orthorhombic GaVSe4 (Pnc2)
functional: PBEsol
average DOS within approximately ±0.4 eV of the Fermi level: 0.581 states/eV per atom
G_VRH: 30.82 GPa
VRH Young's modulus: 81.72 GPa
ν (Hill average): 0.326
longitudinal sound velocity v_l (polycrystalline): 4.467 km s⁻¹
transverse wave speed c_T in a polycrystalline solid: 2.272 km s⁻¹

CdPbSeTe (P4/nmm), at 3 GPa
functional: PBEsol
remark: doubtful
reflectance (589 nm): 58.74 %
RI at 589 nm: 5.153
Im(ñ) at 589 nm: 3.478

LaAuSb (P63/mmc)
functional: sX-LDA
calculated energy band gap: 0.00 eV

orthorhombic Ba3ZrTi2O9 (Amm2), at p = 12 GPa
functional: WC
calculated energy band gap: 2.23 eV

hexagonal ordered NaSe0.5S0.5 (P6_3mc), -0.8% (10-10) biaxial strain
functional: r²SCAN
directionally averaged hole effective mass (harmonic mean): 0.820 m₀
E(ε) − E(0): 0.569 meV/atom
⟨σ_∥⟩ (tension positive): -0.411 GPa

orthorhombic Y3Ga7 (Cmmm)
functional: PET-MAD-S 1.6 (machine-learned potential)
remark: without LO-TO splitting
top zone-centre optical mode: 202 cm-1

orthorhombic Rh2SiAs (Pmc2_1)
functional: HSE06
average volume per atom: 14.4 Å³/atom

monoclinic ordered LaMg2.5Zn1.5 (C2)
functional: MACE-MPA-0 (machine-learned potential)
average volume per atom: 24.7 Å³/atom

HfVS3Se (Pm)
functional: HSE06
net magnetization: 0.17 μB per atom

TiPd2CoSi4 (Pm)
functional: PET-OMat-S (machine-learned potential)
G_VRH: 45.56 GPa
VRH Young's modulus: 122.0 GPa
ν (Hill average): 0.339
longitudinal sound velocity v_l (polycrystalline): 5.404 km s⁻¹
transverse wave speed c_T in a polycrystalline solid: 2.669 km s⁻¹
θ_D^el: 369.9 K

monoclinic C18H16Se2 (P2_1/c)
functional: r2SCAN+D3(BJ)
D_calc: 1.754 g/cm³
average nearest-neighbour interatomic distance: 1.199 Å
a-axis lattice constant: 12.13 Å
b: 8.148 Å
c: 7.842 Å
β (conventional cell): 107.5 deg

cubic RuAl2 (Fm-3m), in the PtAl2 lattice
functional: PBEsol
compression modulus: 113 GPa

downeyite (SeO2), [100] axis strained by -3.6%, remaining dimensions unchanged
functional: HSE06+D3(BJ)
strong-absorption onset (α = 10 μm⁻¹): 5.394 eV
reflectance (589 nm): 11.79 %
RI at 589 nm: 2.046
Im(ñ) at 589 nm: 0.000
RI at 193 nm: 2.826
Im(ñ) at 193 nm: 1.173
lab value: unstrained SeO2 (P42/mbc): refractive index = 1.76 (at 589 nm)

cubic TiAg (Pm-3m)
functional: RPA@PBEsol
remark: doubtful: it includes the strain energy of another functional's geometry
ΔH_f: 0.13 eV per atom
lab value: TiAg (P4/nmm): formation enthalpy = -3.199 kJ/mol (powder, direct synthesis calorimetry)

tetragonal TaP (I4_1md), [001] axis strained by +2%, remaining dimensions unchanged
functional: LDA
E(ε) − E(0): 5.655 meV/atom
uniaxial stress (tension positive): 5.849 GPa

tetragonal Mg2PdAl (P4/mmm), [100] axis strained by -3.6%, remaining dimensions unchanged
functional: WC
average DOS within approximately ±0.2 eV of the Fermi level: 0.333 states/eV per atom
mean Fermi velocity ⟨v_F⟩: 9.151 10⁵ m/s

tetragonal Cd3SnS3Se (P4/mmm)
functional: PBEsol
average DOS within approximately ±0.2 eV of the Fermi level: 0.160 states/eV per atom
G_VRH: 33.79 GPa
VRH Young's modulus: 88.09 GPa
single-crystal elastic constant C11: 142.5 GPa
single-crystal elastic constant C12: 43.16 GPa
single-crystal elastic constant C13: 41.17 GPa

orthorhombic HfSi (Cmmm)
functional: r²SCAN
ΔH_f: -0.45 eV per atom
lab value: HfSi (Pnma): formation enthalpy = -0.737 eV/atom (298 K, listed as formation energy)

trigonal Ba3Mg2Cu2Sb4 (P-3m1)
functional: SevenNet-l3i5+D3(BJ) (machine-learned potential)
remark: without LO-TO splitting
top zone-centre optical mode: 220 cm-1

tetragonal Cs2InF5 (P4/mmm)
functional: HSE06
ΔH_f: -2.82 eV per atom

trigonal YInI (P-3m1)
functional: r2SCAN+D3(BJ)
average DOS within approximately ±0.2 eV of the Fermi level: 0.111 states/eV per atom

MgNi2Si3 (I4/mmm)
functional: MS1
remark: doubtful: it includes the strain energy of another functional's geometry
ΔH_f: -0.20 eV per atom

monoclinic Au2AgPd2Zn2 (C2/m)
functional: rev-vdW-DF2
average DOS within approximately ±0.2 eV of the Fermi level: 0.289 states/eV per atom

cubic Cs2NaCoC6N6 (Fm-3m)
functional: PET-OMat-S (machine-learned potential)
longitudinal sound velocity v_l (polycrystalline): 3.678 km s⁻¹
transverse wave speed c_T in a polycrystalline solid: 1.884 km s⁻¹
θ_D^el: 227.9 K